Computed values

Task: estimate the GGA-PBE result for Fe₂MnCoB₄ (Pm) (1:1 superlattice).
Answer: average distance from Co to its 7 nearest neighbors 2.130 angstrom and average distance from Mn to its 7 nearest neighbors 2.148 angstrom

Q: What does TPSS give for AgAu (P3m1) (4 + 4 superlattice)?
A: The calculated band gap Eg is 0.0 eV.

Task: estimate the PBE+D3(BJ) result for a two-dimensional (2D) nanosheet of PtO₂ (two monolayers stacked with a 180° twist, oxygen above deeper-lying oxygen).
Answer: E_vac − E_VBM 7.0 eV

Task: estimate the optB86b-vdW result for WMoSe₄ (P6̄m2) (remark: doubtful: it includes the strain energy of another functional's geometry).
Answer: enthalpy of formation -0.6 eV atom⁻¹

Task: estimate the GGA-PBEsol result for VCr (P4/nmm) (2 + 2 superlattice).
Answer: calculated band gap Eg 0.0 eV

Task: estimate the PBE+D3(BJ) result for a two-dimensional (2D) nanosheet of InGaSSe (bilayer, parallel stacking, Se above a hollow site) (remark: doubtful).
Answer: E_vac − E_VBM 6.2 eV

Experiment gives AlAg (R-3m) a volume of 17.18 Å³/atom (diffraction).
Q: What does r²SCAN give for AlAg (Pbcm) (2:2 superlattice)?
A: The cell volume per atom is 16 A^3/atom.

Q: What does PET-MAD-S 1.6+D3(BJ) (machine-learned potential) give for a sheet of AsSbSe2Te (two layers, turned 180°, Se over As)?
A: The interlayer binding energy of the bilayer is 0.357 J/m^2.

Task: estimate the MACE-MPA-0 (machine-learned potential) result for TiWC (P3m1).
Answer: compression modulus 262 GPa

Task: estimate the r²SCAN+D3(BJ) result for a sheet of CdBr2 (two layers, turned 180°, Br over Br).
Answer: interlayer binding energy of the bilayer 0.117 J/m^2

Q: What does HSEsol give for a sheet of MgCl2?
A: The conduction band minimum below the vacuum level is 1.9 eV.

Q: What does MACE-MPA-0 (machine-learned potential) give for GaNiZn2Sb2 (P-4m2) (2 + 2 superlattice)?
A: The cell volume per atom is 20 A^3/atom.

Task: estimate the GGA-PBE result for RbKNb₂O₆ (Pma2) (2:2 superlattice).
Answer: average distance from Rb to its 12 nearest neighbors 3.228 angstrom

Q: What does vdW-DF-cx give for a two-dimensional (2D) nanosheet of TiS₂ (bilayer, 180° twist, S on top of S)?
A: The electron work function is 5.9 eV.

Task: estimate the PBE+D3(BJ) result for Hf₂SeTe₃ (P3m1).
Answer: DOS within ~0.4 eV of EF 0.264 states/eV per atom

Q: What does PET-OMAD-S (machine-learned potential) give for TaNbPb₂S₄ (P3̄m1) (2:2 superlattice)?
A: The cell volume per atom is 21 A^3/atom.

Task: estimate the PET-OMAD-S (machine-learned potential) result for In₂Ga₂Sb₃P (P4̄2m) (2:2 superlattice).
Answer: θD^el 221.1 K

Task: estimate the SCAN result for a two-dimensional (2D) nanosheet of InGaTe₂ (bilayer, 180° twist, Te on top of In).
Answer: calculated band gap Eg 0.9 eV

Task: estimate the GGA-PBE result for Co₄Mn₂TiSb (P4/mmm) (1:1 superlattice).
Answer: enthalpy of formation -0.2 eV atom⁻¹

Q: What does r²SCAN give for CaAlIn (P4̄m2) (2:2 superlattice)?
A: The DOS within ~0.4 eV of EF is 0.459 states/eV per atom.

Task: estimate the PET-OMat-S (machine-learned potential) result for SrPtAl (P6̄m2).
Answer: Hill-averaged shear modulus GH 14.51 GPa, E_Hill 39.97 GPa, elastic stiffness c11 98.51 GPa, elastic stiffness c12 81.70 GPa, elastic stiffness c13 36.39 GPa and elastic stiffness c33 49.08 GPa

Q: What does GGA-PBE give for PtNiSi₂ (Pmn2₁) (remark: doubtful: the average over energy may be far from the value at the Fermi level itself, and can even change the other way)?
A: The DOS within ~0.4 eV of EF is 0.298 states/eV per atom.

Task: estimate the r²SCAN+rVV10 result for a two-dimensional (2D) nanosheet of CdSc₂Se₄ (bilayer, 180° twist, Se on top of Sc) (remark: doubtful).
Answer: conduction band minimum below the vacuum level 4.1 eV

Q: What does LDA give for a sheet of Ge2SbScSe5?
A: The enthalpy of formation is -0.6 eV atom⁻¹.